First-principles data

r2SCAN predicts that Li4Ni3F12 in R-3 has a volume of 9.8 Å³ per atom.
G0W0@r2SCAN gives ordered AuI0.75Cl0.25 in Cmm2, orthorhombic (start: r²SCAN) a least direct gap by G0W0 from r2SCAN of 2.66 eV and an excess of the least direct gap over the band gap by G0W0 from r2SCAN of 0.20 eV.
r2SCAN+U gives Ni2Na2Cs3F12 in Cm, monoclinic a volume of 17.2 Å³ per atom.
r2SCAN0 predicts that NbRbF6 in R-3, rhombohedral has a net moment of 0.00 μB per atom.
r2SCAN+U predicts that Fe2As2O7 in P1 has an energy of formation of -1.52 eV per atom.
r2SCAN+rVV10 gives Co3Ni11Na3O28 in P1, triclinic a bulk modulus of 69 GPa.
PBE gives Ta2Hf3Mn2O13 in Cm, monoclinic an energy of formation of -2.77 eV per atom.
r2SCAN gives NbGdB4 in P6/mmm, hexagonal a shear modulus of 212.7 GPa and a Young's modulus of 482 GPa.
PBE gives Tl3SbS4 in P-1 a volume of 31.5 Å³ per atom. Experiment gives Tl3SbS4 (P1) a volume of 27.74 Å³/atom (diffraction).
r2SCAN gives AlSrBO4 in P63, hexagonal a volume of 11.8 Å³ per atom.
r2SCAN gives Zr4Hf5B2C8 in R-3m, rhombohedral a density of 9.74 g/cm³, an energy above competing phases of 18 meV/atom, a cohesive energy of 7.77 eV/atom and a states at Fermi level of 0.17 per eV per atom.
HSE06 predicts that GdLiO2 in Pnma, orthorhombic has a largest atomic moment of 6.85 μB, a magnetisation of 0.00 T and a lead of parallel spins over the best other order of -2 meV per magnetic atom.